DFT results

Formula; Symmetry; System; Functional; Remark; Magnetic moment [μ_B/atom]; measured
copper gallium oxide CuGaO2; P3m1; +0.5% biaxial strain parallel to (0001); PBE+D3(BJ); -; 0.03; -
intermetallic CoPd; P-6m2; -; RPBE; -; 1.12; CoPd (alloy, Fm-3m): saturation moment per atom 1.165 μB (magnetic induction)
Sn2SbVO6; Pmm2; -; HSE06 hybrid DFT; -; 0.10; -
intermetallic Rh2Cu; I4/mcm; -; DFT-LDA; -; 0.42; -
Ba2MnSnO6; P-3m1; -0.5% uniaxial strain along [0001]; GGA-PBE; -; 0.30; -
CsCl-type CoSi; -; -; revPBE; -; 0.33; -
intermetallic Mn2FeNi; P4mm; -; revPBE; doubtful; 0.56; -
cobalt nickel fluoride CoNiF4; Cmmm; +1.2% biaxial strain parallel to (001); mBJ; -; 0.17; -